Task: estimate the LDA result for NiLaSc2 (P4mm).
Answer: E_f -0.11 eV/atom

Q: What does HSE06 give for Ag4Zn (Immm)?
A: The E_f is -0.02 eV/atom.

Q: What does r2SCAN give for Cd4Se3Te (P3m1)?
A: The E_f is -0.70 eV/atom.

Q: What does optB88-vdW give for CdSrC2N4 (R-3m) (SL with (m, n) = (1, 1)) (remark: doubtful: it includes the strain energy of another functional's geometry)?
A: The E_f is -0.56 eV/atom.

Q: What does HSE06+D3(BJ) give for TiMo3S6Te2 (P3m1)?
A: The E_f is -0.94 eV/atom.

Q: What does optB88-vdW give for TiHfSe2Te2 (P2/m)?
A: The E_f is -1.05 eV/atom.

Q: What does PET-MAD-S 1.6 (machine-learned potential) give for In2Al3P4Sb (P1)?
A: The E_f is -0.48 eV/atom.

Task: estimate the PET-OMAD-S (machine-learned potential) result for Hg3SbS4 (P-43m).
Answer: E_f -0.03 eV/atom

Q: What does OFR2 give for IrAl (P3m1)?
A: The E_f is -0.41 eV/atom.
In experiments on IrAl (Pm-3m), the formation enthalpy is -185.5 kJ/mol (powder, direct synthesis calorimetry).

Q: What does SCAN give for NaGeAs (R3m)?
A: The E_f is -0.35 eV/atom.

Q: What does N12 give for ZnMg3S2Te2 (R3m) (remark: doubtful: it includes the strain energy of another functional's geometry)?
A: The E_f is -0.81 eV/atom.

Task: estimate the PBEsol result for ZrYN2 (R-3m).
Answer: E_f -1.93 eV/atom

Task: estimate the r2SCAN result for Ga2Na2S3Se (C2).
Answer: E_f -1.12 eV/atom

Q: What does MS-PBEl give for InSbO4 (indium antimonate) (F-43m)?
A: The E_f is -1.07 eV/atom.

Task: estimate the PBEsol result for CuMo (Amm2).
Answer: E_f 0.27 eV/atom

Task: estimate the LDA result for AuAlSe2 (R-3m) (remark: doubtful: it includes the strain energy of another functional's geometry).
Answer: E_f -0.42 eV/atom

Q: What does PBEsol give for YCu2P2 (P-3m1)?
A: The E_f is -0.78 eV/atom.

Q: What does r2SCAN+D3(BJ) give for Y2H2SOSe2 (Pm) (remark: doubtful: it includes the strain energy of another functional's geometry)?
A: The E_f is -1.78 eV/atom.

Task: estimate the MACE-MPA-0 (machine-learned potential) result for Ca2O2Cl3 (C2/m) (remark: doubtful: it relaxed to a cell whose proportions differ from the given one's by over 8%).
Answer: E_f -2.07 eV/atom

Task: estimate the MACE-MPA-0+D3(BJ) (machine-learned potential) result for NbTaBa2O7 (Cm).
Answer: E_f -3.03 eV/atom

Task: estimate the MS1 result for Zn4La (I4/mmm).
Answer: E_f -0.28 eV/atom
In experiments on Zn4La (Cmcm), the formation enthalpy is -162 kJ/mol (give or take 0.031, at 298 K, by solution calorimetry in tin).

Q: What does r2SCAN+D3(BJ) give for Ga2ZnMgSr (I-4m2)?
A: The E_f is -0.40 eV/atom.

Q: What does SevenNet-l3i5 (machine-learned potential) give for IrPt4 (I4/m)?
A: The E_f is 0.01 eV/atom.

Q: What does r2SCAN+D4 give for GaInPAs (Pmm2)?
A: The E_f is -0.40 eV/atom.